NiTaNb₂W₄ (C2/m, No. 12), ε_biax = -1% in the (001) plane; DFT (r2SCAN); cell volume per atom 15.9 A^3/atom
In₂Sc₃Ga₂P₇ (I4mm, No. 107); DFT (r2SCAN); cell volume per atom 19.1 A^3/atom
Bi₄Se₃ (R3̄m, No. 166); rev-vdW-DF2; cell volume per atom 30.8 A^3/atom
silicon pyrophosphate (P6₃/m, No. 176), ε_biax = +2% in the (0001) plane; revTPSS; cell volume per atom 12.2 A^3/atom; vs experiment: unstrained SiP2O7 (P21/c): volume = 11.01 Å³/atom (diffraction)
Li₂HgGeS₂Se₂ (Fmm2, No. 42); DFT (LDA); cell volume per atom 21.7 A^3/atom
Pb₃ZnSSe₃ (Cm, No. 8); DFT (r2SCAN); cell volume per atom 28.5 A^3/atom
SrNiPdAlSi (Pma2, No. 28); DFT-PBEsol; cell volume per atom 17.6 A^3/atom
BaAl2Ga2O7 (P63/m), at 4.5 GPa; PET-OMAD-S (machine-learned potential); cell volume per atom 11.9 A^3/atom
In5Ga2PSb6 (R3m), -1% biaxial strain in the (0001) plane; DFT (r2SCAN); cell volume per atom 31.5 A^3/atom
double perovskite Ba₂CdWO₆ (Fm3̄m, No. 225), at p = 6 GPa; SevenNet-l3i5 (machine-learned potential); cell volume per atom 14.7 A^3/atom
Cs₂La₂TeSe₃ (P3m1, No. 156), ε_biax = +3% in the (112̄0) plane; hybrid DFT (HSE06); cell volume per atom 39.5 A^3/atom
WIrCo₂ (Cmcm, No. 63); DFT-PBEsol; cell volume per atom 12.3 A^3/atom
TaTi₄W₅ (P4/mmm, No. 123); r²SCAN+D3(BJ)+SOC; cell volume per atom 15.8 A^3/atom
MgCd6Se5Te2 (R3m); DFT (r2SCAN); cell volume per atom 30.4 A^3/atom
C₂₈H₃₀O₂S₂ (P1̄, No. 2), at p = 3 GPa; r²SCAN+D4 (remark: doubtful: the cell isn't fully relaxed); cell volume per atom 8.0 A^3/atom; vs experiment: C28H30O2S2 (P-1) at ambient pressure: volume = 9.95 Å³/atom (293 K, diffraction)
Ir₇Ni (Fm3̄m, No. 225); DFT (r2SCAN); cell volume per atom 14.0 A^3/atom
211 MAX phase Nb₂AlC, +1.2% uniaxial strain parallel to [112̄0]; PET-MAD-S 1.6 (machine-learned potential); cell volume per atom 14.6 A^3/atom
Mo₂NiPt (Pmm2, No. 25), at p = 2 GPa; DFT (r2SCAN); cell volume per atom 14.0 A^3/atom
C29H23OP (Cc), at 1 GPa; PET-OMAD-S+D3(BJ) (machine-learned potential); cell volume per atom 9.0 A^3/atom; vs experiment: C29H23OP (Cc) at ambient pressure: volume = 10.57 Å³/atom (273 K, diffraction)
RbNa2Au3BiAs (R3m); DFT (LDA); cell volume per atom 24.1 A^3/atom
C₂H₆Se₆ (P2₁/c, No. 14), -1% uniaxial strain parallel to [010]; rVV10; cell volume per atom 18.3 A^3/atom
ZrTl2Ga (I4/mmm); OFR2; cell volume per atom 21.4 A^3/atom
C₆HF₅O (Cc, No. 9), -1% uniaxial strain parallel to [100]; PET-OMat-S+D3(BJ) (machine-learned potential); cell volume per atom 11.9 A^3/atom; vs experiment: unstrained C6HF5O (Cc): volume = 12.02 Å³/atom (292 K, diffraction)
Ti₂TaMoC₃ (P1̄, No. 2), ε_biax = -1% in the (010) plane; DFT (r2SCAN); cell volume per atom 11.6 A^3/atom